[rSCAN] WC [P63/mmc]: V/N = 10 Å³/atom; vs experiment: WC (P-6m2): volume 10.38 Å³/atom (300 K, diffraction)
[SevenNet-l3i5 (machine-learned potential)] Co1 Fe1 Ni1 Pt1 [P2/m, No. 10]: V/N = 12 Å³/atom
[optPBE-vdW] zinc-blende BeS [F-43m], +1.5% biaxial strain in the (111) plane: V/N = 15 Å³/atom
[MACE-MPA-0 (machine-learned potential)] La2 Ni1 O6 V1 [R3̄, No. 148] (remark: not the ground state): V/N = 12 Å³/atom
[r2SCAN meta-GGA] C2 Hf7 N2 Ti1 [Pmm2, No. 25]: V/N = 15 Å³/atom
[CHGNet 0.3.0 (machine-learned potential)] Cr1 O6 Pb2 W1 [Fm3̄m, No. 225], -0.8% axial strain in the [110] direction: V/N = 13 Å³/atom
[DFT (PBEsol)] Hf1 Mn4 W1 [P3̄m1, No. 164]: V/N = 13 Å³/atom
[DFT (PBEsol)] Hg1 S4 Zn3 [P4̄3m, No. 215], ordered P4̄3m structure: V/N = 21 Å³/atom
[PET-MAD-S 1.6 (machine-learned potential)] Ga3 Sc2 [Immm, No. 71]: V/N = 19 Å³/atom
[DFT (PBEsol)] Cu1 Mn1 Sb2 Y1 [I4̄m2, No. 119] (remark: not the ground state): V/N = 21 Å³/atom
[HSE06 hybrid DFT] Ba1 O8 P2 Si1 [C2/m, No. 12], -2.4% equibiaxial strain in (001): V/N = 12 Å³/atom
[DFT (PBEsol)] Lu (lutetium) [P6₃/mmc, No. 194], +0.75% axial strain in the [112̄0] direction: V/N = 28 Å³/atom; vs experiment: unstrained Lu (P63/mmc): volume 29.50 Å³/atom (diffraction)
[r2SCAN meta-GGA] Ga4 Zr3 [Immm, No. 71]: V/N = 19 Å³/atom
[r2SCAN meta-GGA] Ag1 Cu3 [C2/m, No. 12]: V/N = 13 Å³/atom
[r2SCAN meta-GGA] Ag1 Ir1 La1 [Imma, No. 74]: V/N = 20 Å³/atom
[PET-MAD-S 1.6 (machine-learned potential)] Hf2 N3 Zr2 [R3m, No. 160]: V/N = 14 Å³/atom